Calculated properties

Crystal & Space group & Case & Functional & Remark & Result & observed \\
\hline
21H-SiC & P3m1 & -1.5% biaxial strain in the (0001) plane & DD-RSH-CAM & - & computed band gap 2.71 eV & unstrained SiC (6H, P63mc): band gap = 3.0 eV (indirect) \\
TiPdSi & P63mc & - & MACE-MPA-0 (machine-learned potential) & doubtful: it relaxed to a cell whose proportions differ from the given one's by over 8% & bulk modulus 118 GPa & - \\
Po3AsP & P2/c & +1.5% biaxial strain in the (100) plane & r2SCAN+D3(BJ) & - & volume 30.0 Å³/atom & - \\
Sc3VRu4 & R-3m & - & PET-OMat-S (machine-learned potential) & - & lowest optical phonon at the zone centre (negative if imaginary) 126.0 cm⁻¹ & - \\
chalcopyrite ZnSnP2 & I-42d & -1% biaxial strain in the (001) plane & DFT (PBEsol) & - & median energy of the optical transitions 3.786 eV; energy relative to the unstrained cell 1.621 meV/atom; mean in-plane stress, positive in tension -1.125 GPa & - \\
trigonal PbSb2O6 & P-31m & ε_[1-100] = +1.5%, uniaxial & DFT (PBEsol) & - & hole mass (harmonic mean over directions) 0.678 m_e; energy relative to the unstrained cell 1.477 meV/atom; uniaxial stress, positive in tension 2.253 GPa & - \\
TaMoCo5Pt & P1 & - & EAM (force field) & - & volume 12.7 Å³/atom & - \\
orthorhombic FeCo10Ni & Pmm2 & at a pressure of 20 GPa & hybrid DFT (HSE06) & - & density of states within about 0.4 eV of the Fermi level 0.318 states/eV per atom; spin polarisation near the Fermi level -38.16 %; largest spin moment on one atom 3.146 μB & - \\
rhombohedral Ni4CoCu3O8 & R-3m & - & BEEF-vdW & doubtful & net moment 0.14 μB/atom & - \\
orthorhombic La4PdAg3 & Pmm2 & +0.75% (001) biaxial strain & SevenNet-l3i5 (machine-learned potential) & - & energy relative to the unstrained cell 0.418 meV/atom; mean in-plane stress, positive in tension 0.314 GPa & - \\
monoclinic AlBNP & C2/m & - & DFT (LDA) & - & mean electron mass 0.54 m_e & - \\
triclinic C6H4BrAsO2 & P1 & at a pressure of 2 GPa & r2SCAN+D3(BJ) & - & hole mass (harmonic mean over directions) 1.746 m_e & - \\
tetragonal Mn4Ni5 & I4/mmm & +1.5% (001) biaxial strain & CHGNet 0.3.0 (machine-learned potential) & not the ground state & volume 12.0 Å³/atom & - \\
hexagonal Ti5Al4 & P6_3/mcm & - & DFT (r2SCAN) & - & volume 16.2 Å³/atom & - \\
monoclinic RbTaP2O8 & C2/m & ε_[001] = +1.5%, uniaxial & EV93 & doubtful & hole mass (harmonic mean over directions) 3.867 m_e & - \\
Zr3Pt4Ge4 & Immm & - & SOGGA & doubtful: it includes the strain energy of another functional's geometry & energy of formation -0.89 eV/atom & - \\
rock-salt CdS & - & +1.2% (111) biaxial strain & hybrid DFT (HSE06) & - & lattice constant a 5.484 Å; density 5.821 g/cm³; mean distance to the nearest neighbour 2.742 Å; shortest distance from S to its first shell of neighbours 2.742 Å; longest distance from S to its first shell of neighbours 2.742 Å; strain normal to the (111) plane -1.043 % & unstrained CdS (Fm-3m): a = 5.464 Å (powder); unstrained CdS (hexagonal, P63mc): density = 4.824 g/cm³ (single crystal, 298 K) \\
FeCoPd4Ni5 & Cm & -3% biaxial strain in the (001) plane & BEEF-vdW & - & computed band gap 0.00 eV & - \\
tetragonal SrLaRu2Pb2 & P4mm & - & PET-OMAD-S (machine-learned potential) & - & elastic constant C11 105.8 GPa; elastic constant C12 50.77 GPa; elastic constant C13 26.95 GPa; elastic constant C33 72.63 GPa; elastic constant C44 -2.26 GPa & - \\
orthorhombic Hf4Fe4Co2Rh2AlIn3 & Fmm2 & - & PET-OMat-S (machine-learned potential) & - & bulk modulus 161 GPa & - \\
trigonal IrPt4Ag3 & P3m1 & - & DFT (PBEsol) & - & lattice constant a 2.756 Å; lattice constant c 18.75 Å; density 17.45 g/cm³; mean distance to the nearest neighbour 2.747 Å & - \\
cubic Ba2UNiO6 & Fm-3m & - & hybrid DFT (HSE06) & - & volume 14.5 Å³/atom & - \\
orthorhombic CdZr3Se & Cmcm & - & DFT (LDA) & - & density of states within about 0.2 eV of the Fermi level 0.790 states/eV per atom & - \\
cubic Ge3Cl8 & F-43c & - & r2SCAN+D3(BJ) & - & lattice constant a 17.37 Å; density 2.541 g/cm³; mean distance to the nearest neighbour 2.140 Å; shortest distance from Ge to its first shell of neighbours 2.112 Å; longest distance from Ge to its first shell of neighbours 2.428 Å & - \\